compound  space group  method  result  experimental value
trigonal Rb2NiOsO6  P-3m1  r2SCAN+U  electron effective mass for density of states calculations 5.6 m0; effective density of states for electrons at T = 300 K 3.3e+20 per cm³; CB1–CB2 separation within the CBM spin channel 0.16 eV; valence-band hole effective mass 7.5 m0; DOS effective mass m*_DOS (holes) 8.0 m0; 300 K effective density of valence-band states N_V 5.7e+20 per cm³  -
triclinic LiMn(PO4)2  P-1  r2SCAN+U  ΔH_f -2.15 eV per atom  -
tetragonal LaScSi  P4/nmm  r²SCAN  G 39.9 GPa; Young modulus 99.3 GPa; Poisson ratio (ν) 0.24; density 4.59 g/cc; inverse volume compressibility 64.7 GPa; Ranganathan–Ostoja-Starzewski anisotropy index 0.07  -
orthorhombic Zr6FeCo5  Cmmm  r²SCAN  magnetic moment at the Fe site 1.53 μB  -
trigonal CsSnAsBr6  P312  r2SCAN+rVV10  energy above the convex hull 120 meV atom⁻¹; cohesion energy 2.69 eV per atom; density 3.70 g/cc; heat of formation with spin-orbit effects included -0.885 eV per atom  -
tetragonal WPd6Ga  P4/mmm  r²SCAN  avg. Bader charge (W) 1.13 e; avg. Bader charge (Pd) -0.29 e; avg. Bader charge (Ga) 0.61 e  -
CsBa2Nb3O10  P4/mmm  r²SCAN  volume 15.6 Å3/atom  volume = 15.40 Å³/atom (diffraction)
Ta6VMn5  Cmmm  r²SCAN  magnetic ordering (Curie) temperature 186 K; magnetic ordering temperature in the mean-field approximation 244 K; Curie-Weiss temperature θ_CW 244 K; magnon bandwidth 257 meV  -
Mn2AuC  P63/mmc  r²SCAN  maximum ρλ over the transport axes 43.2 ×10⁻¹⁶ Ω m²  -
hexagonal BaMgSiO4  P63  r²SCAN  bulk modulus 78 GPa  -
rhombohedral YPd4Ga2Al  R-3m  r²SCAN  V_zz at the Al nucleus -0.26 ×10²¹ V/m²; η_Q(Al) 0.00; unsigned quadrupole coupling constant (QCC) of Al 0.908 MHz; highest zero-field quadrupole resonance frequency of the Al nuclei 0.272 MHz  -
rhombohedral Au2GeBi  R3m  r²SCAN  Au 5d contribution to N(E_F) in states per eV per Au atom 0.13; Ge 4s contribution to N(E_F) in states per eV per Ge atom 0.075; Ge 4p contribution to N(E_F) in states per eV per Ge atom 0.54; Bi 6s contribution to N(E_F) in states per eV per Bi atom 0.029; Bi 6p contribution to N(E_F) in states per eV per Bi atom 0.67  -